DFT results

When a Ga_Ge center in Li4GeS3O (space group Cmc21) (1 of 4 replaced) is calculated with DFT (PBE), the calculated widest gap near the Fermi level is 1.849 eV and the calculated gap between filled and empty levels is 0.000 eV.
When a neutral V_Te center (site 2 of 3) in As2Sb2Se3Te3 (space group Cm) (30-atom supercell) is calculated with PBE+D3(BJ), the calculated widest gap near the Fermi level is 0.273 eV and the calculated gap between filled and empty levels is 0.273 eV.
When InAlSb2 (indium aluminum antimonide) (space group R3m) (+0.75% biaxial strain in the (0001) plane ({111} of the parent cubic lattice)) is calculated with PBEsol+D3, the calculated widest gap near the Fermi level is 0.487 eV and the calculated gap between filled and empty levels is 0.487 eV.
When a neutral Ga vacancy in InGaAl2N4 (space group I-4) (40-atom cell) is calculated with HSE06+D3(BJ), the calculated widest gap near the Fermi level is 1.215 eV, the calculated gap between filled and empty levels is 0.775 eV, the net spin moment of the cell is 3 μB and the largest spin moment on one atom is 0.490 μB.
We ran rev-vdW-DF2 on a neutral V_O center (next to 2 Cd, 1 Mg and 1 Sn) in Mg2CdSnO4 (magnesium cadmium tin oxide) (space group Pm) (32-atom supercell) and found that its calculated widest gap near the Fermi level is 0.738 eV and its calculated gap between filled and empty levels is 0.738 eV.
We ran DFT (PBE) on a neutral V_O center in Sc2O2Se (space group I4/mmm) (25-atom supercell) and found that its calculated widest gap near the Fermi level is 0.976 eV and its calculated gap between filled and empty levels is 0.139 eV.
When Te substituting for Se in 2H-WSe2 (space group P63/mmc) (1 in 16) is calculated with DFT (PBEsol), the calculated widest gap near the Fermi level is 0.830 eV and the calculated gap between filled and empty levels is 0.830 eV. In the lab, WSe2 (P63/mmc) shows a band gap of 1.2 eV (n-type).
We ran HSE06@PBE on an atomically thin sheet of BiSbTe3 and found that its calculated widest gap near the Fermi level is 1.165 eV and its calculated gap between filled and empty levels is 1.165 eV.
When a neutral In-on-Ga antisite in InGaN2 (space group P3m1) (36-atom cell) is calculated with HSE06@PBE, the calculated widest gap near the Fermi level is 1.468 eV and the calculated gap between filled and empty levels is 1.468 eV. Experimentally, In0.5Ga0.5N (alloy, wurtzite, P63mc) has a band gap of 1.75 eV (film, 295 K, optical absorption).
When Ga substituting for Sn (next to 4 S and 2 Se) in Sn2S3Se (space group Ima2) (1 in 8) is calculated with r²SCAN+rVV10, the calculated widest gap near the Fermi level is 0.625 eV and the calculated gap between filled and empty levels is 0.000 eV.
When a neutral V interstitial in LuAgV4O12 (space group P-1) (36-atom cell) is calculated with B3LYP (remark: doubtful), the calculated widest gap near the Fermi level is 1.468 eV.
When Br substituting for Se (next to 3 Zr) in HfZrSe4 (space group P-3m1) (under +1.5% of biaxial strain in the (0001) plane, 6.25% Br) is calculated with HSE06 hybrid DFT, the calculated widest gap near the Fermi level is 0.823 eV and the calculated gap between filled and empty levels is 0.000 eV.
When a neutral N vacancy (site 1 of 4) in Ge3Si3N8 (space group Imm2) (28-atom cell) is calculated with DFT (PBE), the calculated widest gap near the Fermi level is 0.718 eV and the calculated gap between filled and empty levels is 0.000 eV.
We ran HSEsol on a neutral Sb-on-Te antisite (site 2 of 2) in a sheet of Sb3GaSe4Te2 (20-atom cell) (remark: doubtful: the run may have ended in a false, metastable or unconverged electronic or spin state) and found that its calculated widest gap near the Fermi level is 0.335 eV, its calculated gap between filled and empty levels is 0.000 eV, its net spin moment of the cell is 1 μB and its largest spin moment on one atom is 0.216 μB.
When orthorhombic Ba2SiO4 (space group Pnma) is calculated with r²SCAN+D4, the calculated widest gap near the Fermi level is 5.432 eV and the calculated gap between filled and empty levels is 5.432 eV.
When In3Al5GaN9 (indium aluminum gallium nitride) (space group Cm) (short dopant–dopant distance) is calculated with DFT (PBE), the calculated widest gap near the Fermi level is 0.552 eV and the calculated gap between filled and empty levels is 0.552 eV.